{"compound": "Zr₂Ir₃Si₅", "space_group": "Ibam", "method": "r²SCAN", "net magnetic moment μ [Bohr magnetons per atom]": 0.0}
{"compound": "Ti₄CN", "space_group": "P2₁/c", "system": "(001) facet", "method": "r²SCAN", "E_surf [J/m²]": 2.8}
{"compound": "HfCoGa₂", "space_group": "I4mm", "system": "(101) facet, non-spin-polarized", "method": "r²SCAN", "E_surf [J/m²]": 2.0}
{"compound": "CaY₆Si₂S₁₄", "space_group": "P3", "method": "r²SCAN", "computed band gap [eV]": 2.4}
{"compound": "Co₂TiGe", "space_group": "Fm-3m", "method": "r²SCAN+DMFT at 600 K with a fixed double counting, paramagnetic", "charge gap of the paramagnetic DMFT solution [eV]": 0.0, "largest equal-time local moment along one axis in DMFT [μ_B]": 1.54, "largest PM-state long-lived site magnetic moment along one axis calculated with DMFT [μ_B]": 0.44}
{"compound": "SrV2O5", "space_group": "Pmmn", "method": "r²SCAN+U", "D_calc [g/cm3]": 4.19, "E_hull (compound itself excluded from the hull) [meV per atom]": -1}
{"compound": "In₄GeSb₂Te", "space_group": "I-42m", "system": "(110) facet", "method": "GGA-PBEsol", "E_surf [J/m²]": 0.4}
{"compound": "(ClOF₂)(AsF₆)", "space_group": "Pna2₁", "method": "r²SCAN+rVV10", "volume per atom [Å³/atom]": 13, "experimental value": "volume 14.09 Å³/atom (100 K, diffraction)"}